First-principles data

PET-OMat-S+D3(BJ) (machine-learned potential) predicts that chalcostibite CuSbS2 (+1.2% biaxial strain in the (100) plane) has a directionally averaged lattice thermal conductivity κL at 300 K of 2.945 W/m-K and an average κL at 300 K (isotopically pure) of 2.955 W/m-K. As measured, unstrained CuSbS2 (Pnma) has a thermal conductivity of 1.5 W/(m K) (300 K).
rVV10 predicts that WSeS (P-3m1, No. 164) (4 + 4 superlattice) has a directionally averaged lattice thermal conductivity κL at 300 K of 52.85 W/m-K, a basal-plane (⊥ c) lattice thermal conductivity at T = 300 K of 78.58 W/m-K and an average κL at 300 K (isotopically pure) of 63.47 W/m-K.
GGA-PBEsol gives cubic SrF2 (Fm-3m) (remark: doubtful: two programs disagree under PBEsol) a directionally averaged lattice thermal conductivity κL at 300 K of 8.710 W/m-K and an average κL at 300 K (isotopically pure) of 8.722 W/m-K. Experiment gives it a thermal conductivity of 0.1 W/(cm K), or 10 W/(m K).
PET-OMat-S (machine-learned potential) predicts that AgAuAl2O4 (P-3m1) (2 + 2 superlattice) has a directionally averaged lattice thermal conductivity κL at 300 K of 28.99 W/m-K, a basal-plane (⊥ c) lattice thermal conductivity at T = 300 K of 32.30 W/m-K, a c-axis component of the lattice thermal conductivity tensor at 300 K of 22.37 W/m-K and an average κL at 300 K (isotopically pure) of 29.14 W/m-K.
PET-OMAD-S (machine-learned potential) gives Mg6GeO8 (Fm-3m) (-1.5% biaxial strain in the (001) plane) a directionally averaged lattice thermal conductivity κL at 300 K of 16.29 W/m-K, a basal-plane (⊥ c) lattice thermal conductivity at T = 300 K of 16.87 W/m-K, a c-axis component of the lattice thermal conductivity tensor at 300 K of 15.14 W/m-K and an average κL at 300 K (isotopically pure) of 16.81 W/m-K.
PET-MAD-S 1.6+D3(BJ) (machine-learned potential) predicts that MgS (P4_2/mnm, No. 136) has a directionally averaged lattice thermal conductivity κL at 300 K of 17.30 W/m-K, a basal-plane (⊥ c) lattice thermal conductivity at T = 300 K of 15.64 W/m-K, a c-axis component of the lattice thermal conductivity tensor at 300 K of 20.63 W/m-K and an average κL at 300 K (isotopically pure) of 17.81 W/m-K.
PET-OMAD-S (machine-learned potential) gives B2NP (I-42d, No. 122) (-1% uniaxial strain along [100]) a directionally averaged lattice thermal conductivity κL at 300 K of 210.2 W/m-K, a basal-plane (⊥ c) lattice thermal conductivity at T = 300 K of 223.5 W/m-K, a c-axis component of the lattice thermal conductivity tensor at 300 K of 183.5 W/m-K and an average κL at 300 K (isotopically pure) of 225.4 W/m-K.
PET-OMat-S (machine-learned potential) gives GeSi5 (I-4m2, No. 119) (-1% uniaxial strain along [110]) a directionally averaged lattice thermal conductivity κL at 300 K of 58.64 W/m-K, a basal-plane (⊥ c) lattice thermal conductivity at T = 300 K of 65.11 W/m-K and an average κL at 300 K (isotopically pure) of 64.83 W/m-K.
PET-MAD-S 1.6+D3(BJ) (machine-learned potential) gives BeO (I4/m, No. 87) a directionally averaged lattice thermal conductivity κL at 300 K of 111.2 W/m-K, a basal-plane (⊥ c) lattice thermal conductivity at T = 300 K of 90.50 W/m-K, a c-axis component of the lattice thermal conductivity tensor at 300 K of 152.5 W/m-K and an average κL at 300 K (isotopically pure) of 111.6 W/m-K. As measured, BeO (P63mc) has a thermal conductivity of 272 W/(m K) (300 K, 99.5% BeO) and a thermal conductivity of 250 W/(m K) (substrate). As measured, BeO (bromellite, P63mc) has a thermal conductivity of 370 W/(m K) (in the basal plane).
GGA-PBEsol predicts that β-HgS (F-43m) (remark: doubtful) has a directionally averaged lattice thermal conductivity κL at 300 K of 1.689 W/m-K and an average κL at 300 K (isotopically pure) of 1.693 W/m-K.
PET-OMat-S (machine-learned potential) predicts that wurtzite-derived Mg2SbN3 (Cmc2_1, No. 36) (-2.4% uniaxial strain along [001]) has a directionally averaged lattice thermal conductivity κL at 300 K of 32.60 W/m-K and an average κL at 300 K (isotopically pure) of 33.76 W/m-K.
PET-OMat-S+D3(BJ) (machine-learned potential) predicts that Ti3SnO8 (C222) has a directionally averaged lattice thermal conductivity κL at 300 K of 5.072 W/m-K and an average κL at 300 K (isotopically pure) of 5.088 W/m-K.
GGA-PBEsol predicts that anhydrite (CaSO4) (Cmcm) (remark: doubtful: two programs disagree under PBEsol) has a directionally averaged lattice thermal conductivity κL at 300 K of 4.691 W/m-K and an average κL at 300 K (isotopically pure) of 4.729 W/m-K. Measurements on it find a thermal conductivity of 4.76 W/(m K) (anhydrite, polycrystal, 298 K).
r²SCAN gives SnGe (P-6m2, No. 187) (remark: doubtful) a directionally averaged lattice thermal conductivity κL at 300 K of 8.262 W/m-K, a basal-plane (⊥ c) lattice thermal conductivity at T = 300 K of 9.720 W/m-K, a c-axis component of the lattice thermal conductivity tensor at 300 K of 5.346 W/m-K and an average κL at 300 K (isotopically pure) of 8.718 W/m-K.
PET-OMAD-S (machine-learned potential) gives ZnMg3O4 (Pmmm, No. 47) (+1.2% biaxial strain in the (001) plane) a directionally averaged lattice thermal conductivity κL at 300 K of 13.60 W/m-K and an average κL at 300 K (isotopically pure) of 13.96 W/m-K.
PET-MAD-S 1.6 (machine-learned potential) gives La2S3 (C2/m, No. 12) a directionally averaged lattice thermal conductivity κL at 300 K of 1.930 W/m-K and an average κL at 300 K (isotopically pure) of 1.932 W/m-K. Experimentally, La2S3 (phase not stated) has a thermal conductivity of 2.3 W/(m K) (293 K).
r²SCAN predicts that GaN (P42/mnm) has a directionally averaged lattice thermal conductivity κL at 300 K of 151.0 W/m-K, a basal-plane (⊥ c) lattice thermal conductivity at T = 300 K of 135.3 W/m-K, a c-axis component of the lattice thermal conductivity tensor at 300 K of 182.3 W/m-K and an average κL at 300 K (isotopically pure) of 163.4 W/m-K. Experimentally, GaN (P63mc) has a thermal conductivity of 2 W/(cm K), or 200 W/(m K) (single crystal, 1e+18 carriers per cm³, in the basal plane, 298 K, n-type, laser flash) and a thermal conductivity of 2 W/(cm K) (single crystal, 1e+18 carriers per cm³, along c, 298 K, n-type, laser flash). Experimentally, GaN (phase not stated) has a thermal conductivity of 2.1 W/(cm K) (298 K, high-quality single crystal).
r²SCAN gives 2H-GaCuO2 a directionally averaged lattice thermal conductivity κL at 300 K of 31.44 W/m-K, a basal-plane (⊥ c) lattice thermal conductivity at T = 300 K of 24.67 W/m-K, a c-axis component of the lattice thermal conductivity tensor at 300 K of 44.98 W/m-K and an average κL at 300 K (isotopically pure) of 31.98 W/m-K.
PET-OMat-S (machine-learned potential) predicts that Ga3AsSb2 (P3m1, No. 156) has a directionally averaged lattice thermal conductivity κL at 300 K of 14.94 W/m-K, a basal-plane (⊥ c) lattice thermal conductivity at T = 300 K of 15.69 W/m-K, a c-axis component of the lattice thermal conductivity tensor at 300 K of 13.43 W/m-K and an average κL at 300 K (isotopically pure) of 15.18 W/m-K.
PET-MAD-S 1.6 (machine-learned potential) gives GeSnO4 (Pmmm, No. 47) a directionally averaged lattice thermal conductivity κL at 300 K of 15.81 W/m-K and an average κL at 300 K (isotopically pure) of 16.34 W/m-K.
PET-OMAD-S+D3(BJ) (machine-learned potential) predicts that t-ZrO2 (+3% shear strain between [100] and [001]) has a directionally averaged lattice thermal conductivity κL at 300 K of 6.824 W/m-K, a basal-plane (⊥ c) lattice thermal conductivity at T = 300 K of 7.521 W/m-K, a c-axis component of the lattice thermal conductivity tensor at 300 K of 5.430 W/m-K and an average κL at 300 K (isotopically pure) of 6.859 W/m-K. As measured, unstrained ZrO2 (P42/nmc) has a thermal conductivity of 2.3 W/(m K) (TZP ceramic). As measured, unstrained ZrO2 (tetragonal, P42/nmc) has a thermal conductivity of 3 W/(m K) (ceramic, yttria-stabilised (Y-TZP)).
GGA-PBEsol gives beta-cristobalite SiO2 (I-42d, No. 122) (remark: doubtful: two programs disagree under PBEsol) a directionally averaged lattice thermal conductivity κL at 300 K of 10.20 W/m-K, a basal-plane (⊥ c) lattice thermal conductivity at T = 300 K of 10.53 W/m-K, a c-axis component of the lattice thermal conductivity tensor at 300 K of 9.546 W/m-K and an average κL at 300 K (isotopically pure) of 10.22 W/m-K. In the lab, SiO2 (P3221) shows a thermal conductivity of 6.21 W/(m K) (in the basal plane, 300 K, TPRC recommended value from measurements). In the lab, SiO2 (amorphous, fused quartz glass) shows a thermal conductivity of 1.4 W/(m K). In the lab, SiO2 (phase not stated) shows a thermal conductivity of 10.4 W/(m K) (single crystal, along c, 300 K).
PET-OMat-S (machine-learned potential) predicts that Si2C3 (I-4m2) (at 5 GPa) has a directionally averaged lattice thermal conductivity κL at 300 K of 83.15 W/m-K, a basal-plane (⊥ c) lattice thermal conductivity at T = 300 K of 91.00 W/m-K and an average κL at 300 K (isotopically pure) of 88.36 W/m-K.
PET-OMAD-S (machine-learned potential) predicts that Al2GaInO6 (R-3, No. 148) (-0.5% uniaxial strain along [0001]) has a directionally averaged lattice thermal conductivity κL at 300 K of 8.656 W/m-K, a basal-plane (⊥ c) lattice thermal conductivity at T = 300 K of 9.402 W/m-K, a c-axis component of the lattice thermal conductivity tensor at 300 K of 7.164 W/m-K and an average κL at 300 K (isotopically pure) of 8.678 W/m-K.
r²SCAN gives CdZn3S4 (P-43m, No. 215) a directionally averaged lattice thermal conductivity κL at 300 K of 15.09 W/m-K and an average κL at 300 K (isotopically pure) of 15.88 W/m-K.
GGA-PBEsol predicts that HfZrO4 (P-4m2) (remark: doubtful: two programs disagree under PBEsol) has a directionally averaged lattice thermal conductivity κL at 300 K of 4.114 W/m-K, a basal-plane (⊥ c) lattice thermal conductivity at T = 300 K of 4.487 W/m-K, a c-axis component of the lattice thermal conductivity tensor at 300 K of 3.370 W/m-K and an average κL at 300 K (isotopically pure) of 4.120 W/m-K.
PET-OMat-S (machine-learned potential) predicts that chalcopyrite AlGaAs2 (I-42d, No. 122) has a directionally averaged lattice thermal conductivity κL at 300 K of 31.79 W/m-K, a basal-plane (⊥ c) lattice thermal conductivity at T = 300 K of 32.91 W/m-K, a c-axis component of the lattice thermal conductivity tensor at 300 K of 29.55 W/m-K and an average κL at 300 K (isotopically pure) of 32.16 W/m-K. When Al0.5Ga0.5As (alloy, F-43m) is measured, the thermal conductivity is 11 W/(m K) (alloy).
PET-OMAD-S (machine-learned potential) gives HgCd2Te3 (Cmc2_1, No. 36) a directionally averaged lattice thermal conductivity κL at 300 K of 1.087 W/m-K and an average κL at 300 K (isotopically pure) of 1.090 W/m-K.
PET-OMAD-S (machine-learned potential) predicts that 4H-SiC (at 5 GPa) has a directionally averaged lattice thermal conductivity κL at 300 K of 493.5 W/m-K, a basal-plane (⊥ c) lattice thermal conductivity at T = 300 K of 534.8 W/m-K, a c-axis component of the lattice thermal conductivity tensor at 300 K of 411.0 W/m-K and an average κL at 300 K (isotopically pure) of 559.9 W/m-K. When SiC (4H, P63mc) is measured, the thermal conductivity is 4.8 W/(cm K), or 480 W/(m K) (single crystal, 5e+15 carriers per cm³, in the basal plane, 298 K, n-type, steady-state temperature difference). When SiC (4H, P63mc) at ambient pressure is measured, the thermal conductivity is 4.9 W/(cm K), or 490 W/(m K) (300 K) and the thermal conductivity is 345 W/(m K) (single crystal, along c, 300 K, semi-insulating).
r²SCAN predicts that Mg5ZnO6 (P-4m2) (at 3 GPa) has a directionally averaged lattice thermal conductivity κL at 300 K of 27.24 W/m-K, a basal-plane (⊥ c) lattice thermal conductivity at T = 300 K of 26.41 W/m-K, a c-axis component of the lattice thermal conductivity tensor at 300 K of 28.90 W/m-K and an average κL at 300 K (isotopically pure) of 28.64 W/m-K.
r²SCAN predicts that LiO (P-6m2, No. 187) (at 8 GPa) (remark: doubtful) has a directionally averaged lattice thermal conductivity κL at 300 K of 13.51 W/m-K, a c-axis component of the lattice thermal conductivity tensor at 300 K of 13.90 W/m-K and an average κL at 300 K (isotopically pure) of 13.68 W/m-K.
GGA-PBEsol gives HfGeO4 (Pmn21) (remark: doubtful: two programs disagree under PBEsol) a directionally averaged lattice thermal conductivity κL at 300 K of 11.55 W/m-K and an average κL at 300 K (isotopically pure) of 11.65 W/m-K.